Calculated properties

When NpOSe [P4/nmm, tetragonal] is calculated with SCAN+rVV10 (remark: doubtful), the density of states N(E) averaged over approximately E_F ± 0.4 eV is 1.791 states/eV per atom and the spin polarisation in the vicinity of the Fermi level is 99.65 %.

When InIrZrMg [F-43m, cubic] is calculated with GGA-PBEsol, the incompressibility is 142 GPa.

When Tl3BO3 [P63/m, hexagonal] is calculated with r2SCAN meta-GGA, the lattice parameter along the a axis is 9.319 Å and the unit-cell edge length c is 3.732 Å. Experimentally, it has a = 9.275, c = 3.775 Å (diffraction).

We ran r2SCAN meta-GGA on Hg2Ba [Imma, orthorhombic] and found that its density of states N(E) averaged over approximately E_F ± 0.4 eV is 0.707 states/eV per atom.

We ran HSE06 hybrid DFT on a neutral Y-on-Rh antisite (site 2 of 3) in Bi8Rh3Y4 [P-4m2, tetragonal] (30-site supercell) and found that its density of states N(E) averaged over approximately E_F ± 0.4 eV is 0.501 states/eV per atom.

We ran HSE06 hybrid DFT on SnGe2Si5 [Pmm2, orthorhombic] and found that its calculated largest energy gap near the Fermi level is 0.865 eV and its calculated energy gap between occupied and unoccupied states is 0.865 eV.

When Sr4PSe2 [P21/m, monoclinic] is calculated with SOGGA, the density of states N(E) averaged over approximately E_F ± 0.4 eV is 0.458 states/eV per atom.

When La2Ni2Au [Cmmm] is calculated with GGA-PBEsol, the density of states N(E) averaged over approximately E_F ± 0.2 eV is 0.766 states/eV per atom.

When a substitutional O impurity at the F site in cubic perovskite FeKF3 (16.7% O substitution) is calculated with r2SCAN meta-GGA (remark: doubtful: the result may have an error that comes from the set-up or the analysis), the max. atomic spin moment m_s is 3.751 Bohr magnetons.

We ran HISS on the (001) face of In3Ag2Au5 [C2/c, monoclinic] (slab thickness = 7.7 Å) and found that its density of states N(E) averaged over approximately E_F ± 0.2 eV is 0.305 states/eV per atom.

We ran HSE06 hybrid DFT on the (100) face of ZnSrAsF [P4/nmm, tetragonal] (slab thickness = 4.1 Å) and found that its E_vac − E_CBM is 2.89 eV.

We ran SevenNet-0 (machine-learned potential) on the (100) face of Rh7Nb3 [C2/m, monoclinic] (slab thickness = 13.7 Å) and found that its surface energy is 2.10 J/m2.

When a neutral missing Ta atom (next to 3 Mo and 11 Ta) in MoTa7 [R-3m, rhombohedral] (32-site supercell) is calculated with GAM, the density of states N(E) averaged over approximately E_F ± 0.4 eV is 1.189 states/eV per atom.

We ran HSE06 hybrid DFT on the (001) face of GaFrS2 [C2/c, monoclinic] (slab thickness = 10.9 Å) and found that its calculated minimum direct band gap is 3.648 eV.

We ran GGA-PBEsol on the (100) face of OsK2RbO4 [I-4m2, tetragonal] (slab thickness = 9.5 Å) and found that its electron work function is 3.41 eV.

When Ni3Ag3Al2 [Pmm2] is calculated with HSEsol, the density of states N(E) averaged over approximately E_F ± 0.4 eV is 0.352 states/eV per atom.

We ran HSE06 hybrid DFT on alpha-Y2Si2O7 [P-1, triclinic] and found that its lattice parameter along the a axis is 6.604 Å, its unit cell dimension b is 6.636 Å and its unit-cell edge length c is 12.04 Å. In experiments on it, a = 6.587, b = 6.639, c = 12.032 Å (X-ray powder diffraction, on the paper's own axes).

We ran r2SCAN meta-GGA on the (001) surface of NbMn4P2 [P42/mnm] (5.4 Å film) and found that its density of states N(E) averaged over approximately E_F ± 0.4 eV is 1.085 states/eV per atom.

We ran GGA-PBEsol on Al2Ga2ZnMgO8 [Imm2, orthorhombic] and found that its incompressibility is 189 GPa.

When a substitutional C impurity at the O site (next to 4 La) in Zr2La2O7 pyrochlore (1 of 28 replaced) is calculated with GGA-PBEsol, the net spin magnetization integrated over the cell is 2 Bohr magnetons and the max. atomic spin moment m_s is 1.167 Bohr magnetons.

When the (001) face of scheelite-type VScO4 (slab thickness = 10.6 Å) is calculated with HISS, the IP is 9.63 eV.

When Al2Ga3P4Sb [Cm, monoclinic] is calculated with GGA-PBEsol (remark: doubtful: the cells may differ in a second way, such as a distortion that only some of them made, so their differences needn't come from the stated change), the lattice parameter along the a axis is 6.812 Å and the unit cell dimension b is 3.972 Å.

We ran HSE06 hybrid DFT on a substitutional Pt impurity at the Ni site in ZnCuNiSr [R3m, rhombohedral] (1 of 8 replaced) (remark: doubtful: it includes the strain energy of another functional's geometry) and found that its substitution energy E_sub is -1.56 eV.

When a substitutional Fe impurity at the Pt site in NiAs-type SnPt [P63/mmc, hexagonal] (1 of 16 replaced) is calculated with r2SCAN meta-GGA (remark: doubtful), the net spin magnetization integrated over the cell is 2.297 Bohr magnetons.

We ran r2SCAN meta-GGA on a substitutional Sr impurity at the U site in cubic Laves phase Al2U (1 of 8 replaced) (remark: doubtful) and found that its net spin magnetization integrated over the cell is 22.74 Bohr magnetons.

When a substitutional Rh impurity at the Ge site (site 2 of 2) in hexagonal FeGe (1 of 18 replaced) is calculated with HSE06 hybrid DFT, the density of states N(E) averaged over approximately E_F ± 0.4 eV is 0.367 states/eV per atom, the spin polarisation in the vicinity of the Fermi level is -3.80 %, the net spin magnetization integrated over the cell is 43.86 Bohr magnetons and the max. atomic spin moment m_s is 2.715 Bohr magnetons.

When a neutral In vacancy (site 3 of 5) in La2CuIn7 [P4mm] (30-atom cell, from the pure elements) is calculated with SOGGA (remark: doubtful: it includes the strain energy of another functional's geometry), the energy of formation is 0.06 eV.

We ran rVV10 on a neutral missing Se atom (next to 1 Hf and 2 V) in VHfS2Se2 [Cm, monoclinic] (36-atom supercell, elemental reference states) and found that its energy of formation is 0.79 eV.

We ran HSE06 hybrid DFT on a neutral Ca vacancy (site 2 of 4) in Ca7Sn2GeN2 [Cmmm] (24-atom cell, from the pure elements) (remark: doubtful: it includes the strain energy of another functional's geometry) and found that its energy of formation is 2.88 eV.

We ran r2SCAN+D3(BJ)-ATM on AgP3O8 [C2/m] (remark: doubtful: it relaxed to a cell whose proportions differ from the given one's by over 8%) and found that its E_form is -1.93 eV atom⁻¹.

When Li substituting for Co in B2 CoAl [Pm-3m] (1 in 16) is calculated with GGA-PBEsol, the substitution energy E_sub is 1.16 eV.

When a substitutional Cd impurity at the Al site (site 1 of 3) in Al3GaSb4 [Cc, monoclinic] (1 of 12 replaced) is calculated with r2SCAN+SOC, the calculated largest energy gap near the Fermi level is 0.919 eV and the calculated energy gap between occupied and unoccupied states is 0.000 eV.